We ran MACE-MPA-0 (machine-learned potential) on NbZrTi$_{2}$Si$_{4}$ (Pm, #6) and found that its volume is 15.7 Å³/atom.

When RuCo3GeSi3 (R3) (-0.8% uniaxial strain along [11-20]) is calculated with DFT (PBE), the total magnetic moment per atom is 0.12 μB/atom.

When Cu3Au-type TiPt$_{3}$ ((110) in-plane biaxial strain of -0.5%) is calculated with PET-OMat-S (machine-learned potential), the volume is 15.3 Å³/atom. When unstrained TiPt3 (Pm-3m) is measured, the volume is 14.80 Å³/atom (diffraction).

When PbGeO2 (P4/nmm) is calculated with rev-vdW-DF2, the volume is 17.6 Å³/atom.

When Ga$_{2}$AsSb (P$\bar{4}$m2, #115) is calculated with HSE06 hybrid DFT, the calculated direct gap E$_{g}$,dir is 0.613 eV. When GaAs0.5Sb0.5 (alloy, F-43m) is measured, the band gap is 0.81 eV.

When HfCoNi$_{2}$Si$_{4}$ (Pm, #6) (under uniaxial strain of +1.6% in the [100] direction) is calculated with SevenNet-l3i5 (machine-learned potential), the volume is 13.8 Å³/atom.

We ran vdW-DF-C09 on Ga$_{2}$B$_{2}$N$_{3}$Sb (Pmm2, #25) and found that its mean density of states in a window of roughly ±0.2 eV centred on E$_{F}$ is 0.130 states/eV per atom.

We ran PET-OMat-S (machine-learned potential) on Fe$_{2}$Rh$_{3}$In (P$\bar{3}$m1, #164) ((11$\bar{2}$0) in-plane biaxial strain of +1%) and found that its volume is 14.9 Å³/atom.